DFT results

Q: What does HSE06 give for tetragonal K2RbTeH [P4/mmm, #123]?
A: The calculated largest energy gap near the Fermi level is 3.417 eV and the calculated electronic gap between occupied and empty levels is 3.417 eV.

Task: estimate the GGA-PBEsol result for neutral antisite Ge on the Ta sublattice (Ge_Ta) in cubic AlTa6Ge [Pm-3, #200] (32-atom cell).
Answer: electronic DOS in a window of about ±0.4 eV centered on the Fermi energy 0.860 states/eV per atom

Task: estimate the LDA result for monoclinic TiTa2HfSe8 [Cm, #8] (remark: doubtful: it includes the strain energy of another functional's geometry).
Answer: formation energy -1.00 eV atom⁻¹

Q: What does r²SCAN give for tetragonal Pd3Co5 [I4/mmm, #139]?
A: The electronic DOS in a window of about ±0.4 eV centered on the Fermi energy is 0.861 states/eV per atom, the degree of spin polarisation around EF is -69.87 % and the maximum atom-resolved spin moment is 2.099 μB.

Q: What does GGA-PBEsol give for Ga on the In site (Ga_In) in tetragonal InRu3Y4 [P4/mmm, #123] (1 in 4)?
A: The energy of substitution is -0.38 eV.

Task: estimate the HISS result for a neutral Cs vacancy (V_Cs) in triclinic SnCsFBr2 [P-1, #2] (30-atom cell).
Answer: calculated largest energy gap near the Fermi level 2.118 eV, calculated electronic gap between occupied and empty levels 1.409 eV, M_tot per cell 1 μB and maximum atom-resolved spin moment 0.141 μB

Q: What does TM give for monoclinic W2Ta2C3Si [C2/m, #12] (remark: doubtful: it includes the strain energy of another functional's geometry)?
A: The formation energy is -0.09 eV atom⁻¹.

Task: estimate the r²SCAN result for Ca4Bi2AsPO12 [Cm].
Answer: density ρ 5.024 g/cm3, average nearest-neighbor distance 1.928 Å, cell parameter a 11.86 Å, cell length b 8.839 Å, cell length c 5.523 Å and angle between the a and c axes of the conventional cell 90.36 °

Q: What does SOGGA give for Cl on the C site (Cl_C) (site 4 of 4) in trigonal NbTa7C4 [P3m1, #156] (1 in 16)?
A: The calculated electronic gap between occupied and empty levels is 0.000 eV.

Q: What does r²SCAN give for the tetragonal Pt3Fe2Mo(110) surface [P4/mmm, #123] (7.6 Å film)?
A: The net spin moment is 1.18 μB per atom.

Task: estimate the r²SCAN0 result for monoclinic AlGa3P2NAs [Pm, #6] (remark: doubtful: it includes the strain energy of another functional's geometry).
Answer: energy relative to the composition-weighted average of Ga3AlP3As and Ga3AlN3As in their Pm forms 124.7 meV/atom

Task: estimate the HSE06 result for the monoclinic Zn3Cd2S5(100) surface [C2, #5] (13.2 Å film).
Answer: average nearest-neighbor distance 2.334 Å, height difference between the highest and lowest nuclei in the film 12.70 Å and minimum interatomic distance 2.156 Å

Q: What does HSE12s give for cubic perovskite MnTlCl3 [Pm-3m, #221]?
A: The calculated largest energy gap near the Fermi level is 5.267 eV, the calculated electronic gap between occupied and empty levels is 5.267 eV and the maximum atom-resolved spin moment is 4.614 μB.
Experiment gives MnTlCl3 (phase not stated) an ordered moment of 4.7 μB (for Mn, 77 K).

Task: estimate the rVV10 result for tetragonal V2MgO4 [I41/amd, #141] (remark: not the ground state).
Answer: electronic DOS in a window of about ±0.4 eV centered on the Fermi energy 0.627 states/eV per atom, degree of spin polarisation around EF 75.88 % and maximum atom-resolved spin moment 1.716 μB
Experiment gives it an ordered moment of 0.7 μB (for V, neutron diffraction).

Q: What does LDA give for tetragonal AgMgRbTe2 [I-4m2, #119]?
A: The calculated minimum direct energy gap is 1.292 eV.

Task: estimate the HSE06 result for the rock-salt SrPo(001) surface (13.5 Å film).
Answer: surface formation energy 0.27 J/m2

Task: estimate the LDA result for a (010) slab of Cs2HOCl (about 9 Å thick (on the ordered crystal's own axes)).
Answer: IP 4.91 eV

Task: estimate the r²SCAN result for monoclinic HgCu2SiS3Te [Cm, #8].
Answer: cell parameter a 8.029 Å, cell length b 7.972 Å and cell length c 6.559 Å

Task: estimate the HSE06@PBE result for Si on the B site (Si_B) in rhombohedral MgBa2B2O6 [R-3m, #166] (25% Si).
Answer: calculated largest energy gap near the Fermi level 1.972 eV, calculated electronic gap between occupied and empty levels 1.948 eV, M_tot per cell 1 μB and maximum atom-resolved spin moment 0.196 μB

Task: estimate the HSE06 result for neutral interstitial P (P_i) in tetragonal Pt3RuLa2P4 [P-4m2, #115] (30-atom cell).
Answer: electronic DOS in a window of about ±0.4 eV centered on the Fermi energy 0.248 states/eV per atom

Q: What does PET-OMat-S (machine-learned potential) give for FePd2Mn3Ni9 [Imm2]?
A: The transverse elastic wave velocity in the polycrystal is 2.770 km s⁻¹ and the Debye temperature derived from elastic moduli is 403.0 K.

Q: What does HSE06 give for InSbTe2 [R-3m]?
A: The calculated band-gap energy is 0.00 eV.

Q: What does LDA give for a sheet of AlPSiS [P3m1] (3 layers)?
A: The me* is 0.74 mₑ.

Task: estimate the GGA-PBEsol result for neutral interstitial N (N_i) in Z-phase CrNbN (24-atom cell, from the pure elements).
Answer: formation energy -0.23 eV